zirconium chloride (ZrCl4) (space group P2/c, monoclinic) by vdW-DF3-opt2 -> unit-cell parameter a 6.271 Å, cell length b 7.322 Å, cell parameter along the c axis 6.188 Å, unit-cell angle β 109.01 deg; vs measured: a = 6.361, b = 7.407, c = 6.256 Å (X-ray diffraction, on the paper's own axes)
CsCl-type AgLa (space group Pm-3m, cubic) by r2SCAN meta-GGA -> unit-cell parameter a 3.819 Å; vs measured: a = 3.76 Å (diffraction)
ilmenite sodium metabismuthate (space group R-3, rhombohedral) by r²SCAN+D4 -> unit-cell parameter a 5.575 Å, cell parameter along the c axis 15.762 Å; vs measured: a = 5.567, c = 15.989 Å (diffraction)
BBi3O9Te (space group P63, hexagonal) by rVV10 -> unit-cell parameter a 8.945 Å, cell parameter along the c axis 5.831 Å; vs measured: a = 8.751, c = 5.898 Å (293 K, diffraction)